Computed values

Formula & Space group & Case & observed & Method & Remark & Result \\
\hline
Ca$_{2}$ZnO$_{3}$ & P$\bar{3}$m1 & - & - & r²SCAN+D4 & - & static k value 21.2 \\
AgGaSnS4 & I-4 & - & - & PET-OMAD-S (machine-learned potential) & - & bulk modulus 34 GPa \\
β-W-type Nb$_{3}$In & - & - & band gap 0 eV (a metal, no gap) & HSE06 & - & computed energy band gap 0.00 eV \\
LiYS$_{2}$ & I4$_{1}$/amd & - & - & HSE06 & - & computed energy band gap 2.95 eV \\
ditantalum silicide & I4/mcm & - & - & r²SCAN-L & - & density of states within about 0.2 eV of the Fermi energy 0.542 states/eV per atom \\
ordered Sc$_{0.5}$In$_{0.25}$Al$_{0.25}$N & P4mm & (001) plane strained biaxially by +0.75% & - & PBEsol & - & volume 11.0 Å³/atom \\
RbCaSbBr$_{6}$ & P312 & - & - & PBEsol & - & modulus of rigidity (Hill average) 3.98 GPa; Hill-averaged Young's modulus 10.62 GPa; elastic stiffness coefficient c$_{11}$ 22.67 GPa; elastic stiffness coefficient c$_{12}$ 13.56 GPa; elastic stiffness coefficient c$_{13}$ 8.02 GPa \\
Hf2N2Se & Immm & - & - & PBEsol & - & static k value 26.1 \\
Ag3AsS4 & I-42m & - & Ag3AsS4 (Pmn21): volume 22.33 Å³/atom (diffraction) & TM & - & volume 22.4 Å³/atom \\
K$_{2}$HSeI & P2$_{1}$/m & - & - & PBEsol & - & enthalpy of formation -1.06 eV atom⁻¹ \\
Ag3Zn2Al & Cmmm & - & - & HSE06 & without LO-TO splitting & highest optical phonon frequency at Γ 231 cm⁻¹ \\
AgGaP2Se6 & C2 & - & - & LDA & - & enthalpy of formation -0.19 eV atom⁻¹ \\
ordered In$_{0.125}$Al$_{0.875}$As$_{0.625}$P$_{0.375}$ & R3m & - & - & PET-OMat-S+D3(BJ) (machine-learned potential) & - & enthalpy of formation -0.41 eV atom⁻¹ \\
BaTiP$_{2}$O$_{8}$ & P$\bar{3}$m1 & - & - & r²SCAN & - & computed minimum direct energy gap 2.859 eV \\
ordered K$_{0.5}$Rb$_{0.5}$IBr$_{0.5}$Cl$_{0.5}$ & P1 & - & - & HSE06 & - & enthalpy of formation -1.37 eV atom⁻¹ \\
Sr$_{2}$CN$_{2}$F$_{2}$ & P$\bar{3}$m1 & - & - & r²SCAN+D3(BJ) & - & volume 16.6 Å³/atom \\
rocksalt tin arsenide & - & - & - & PET-OMAD-S (machine-learned potential) & - & modulus of rigidity (Hill average) 29.37 GPa; Hill-averaged Young's modulus 77.20 GPa; elastic stiffness coefficient c$_{11}$ 134.7 GPa; elastic stiffness coefficient c$_{12}$ 36.55 GPa; elastic stiffness coefficient c$_{44}$ 20.56 GPa; ν (Hill average) 0.314 \\
Y$_{2}$In$_{2}$GaN$_{5}$ & R$\bar{3}$m & (10$\bar{1}$0) plane strained biaxially by -1.5% & - & r²SCAN & - & E$_{strain}$ 5.485 meV atom⁻¹; half-trace of the in-plane stress tensor (compression negative) -4.835 GPa \\
KAgC2 & P4/mmm & - & - & r²SCAN & - & static k value 5.4 \\
ordered Mg$_{0.25}$Hg$_{0.25}$Zn$_{0.5}$Se & P$\bar{4}$m2 & (001) plane strained biaxially by -4.5% & - & r²SCAN & without LO-TO splitting & highest optical phonon frequency at Γ 346 cm⁻¹ \\
La$_{4}$AsPI$_{4}$ & C2/m & - & - & r²SCAN+D3(BJ)-ATM & - & enthalpy of formation -1.98 eV atom⁻¹ \\
Ti2VC2Si & P63mc & - & - & PET-OMAD-S (machine-learned potential) & - & elastic stiffness coefficient c$_{44}$ 178.9 GPa; ν (Hill average) 0.219; v$_{L}$ (polycrystal) 8.689 km/s; polycrystalline transverse sound velocity 5.212 km/s; Debye temperature Θ$_{D}$ from the average sound velocity 767.0 K \\
Pb$_{4}$ZnCuO$_{6}$ & C2/m & - & - & HSE06 & - & net magnetization 0.08 μ_B/atom \\
Hf$_{2}$ZnN & P6$_{3}$/mmc & 6 GPa & - & PBEsol & - & density of states within about 0.2 eV of the Fermi energy 0.412 states/eV per atom \\